compound	space group	observed	theory	remark	result
thorium aluminum silicide (ThAlSi₂)	P3̄m1	-	DFT (r2SCAN)	-	mean atomic volume 20.9 A^3/atom
Si₃OCl₄	P2₁/m	-	r2SCAN+D4	-	density 1.91 g/cm³; decomposition energy (negative if stable) 146 meV/atom
Li-In compound LiIn₂	I4/mmm	-	DFT (r2SCAN)	-	mean atomic volume 22.2 A^3/atom
rock-salt silver monoiodide	-	AgI (P63mc): highest zone-centre phonon = 112 cm⁻¹ (nanostructure, Raman scattering)	DFT (r2SCAN)	without LO-TO splitting	highest Γ-point phonon frequency 58 1/cm
CsAsH₂	Cmcm	-	r2SCAN+rVV10	-	pressure coefficient of the mean refractive index 64.11 10⁻³ per GPa; stress-optical constant C_max 33.45 per TPa; maximum M2 (longitudinal acoustic mode) 143.93 10⁻¹⁵ s³/kg; maximum Brillouin figure of merit n⁷p²/(ρv) 1376 10⁻⁹ m² s/kg
thallium monoselenide (TlSe)	Fm3̄m	-	DFT (r2SCAN)	-	lowest principal plasma energy 6.14 eV; α_sol (flat surface) 40 %
Y-Co-Ga compound YCoGa₅	P4/mmm	-	DFT (r2SCAN)	-	ΔEf -0.45 eV atom⁻¹
Ac-Ir-Tl-In compound Ac₂IrTl₄In₄	P4/mmm	-	anisotropic Eliashberg theory in PBEsol	-	critical temperature within the anisotropic Migdal–Eliashberg formalism 0.2 K
1T-TaSe2	P-3m1	-	optB86b-vdW	-	net spin moment 0.00 Bohr magnetons per atom
Eu₃MgSi₂O₈	P2₁/c	-	DFT (r2SCAN)	the magnetic order is undecided	net spin moment 1.50 Bohr magnetons per atom
Ca2MgTl	Fm-3m	-	DFT (r2SCAN)	-	ΔEf -0.33 eV atom⁻¹
half-Heusler LiInGe	-	-	DFT (r2SCAN)	-	density 5.12 g/cm³; decomposition energy (negative if stable) -71 meV/atom; energy of cohesion 2.95 eV atom⁻¹; DOS(EF) 0.00 per eV per atom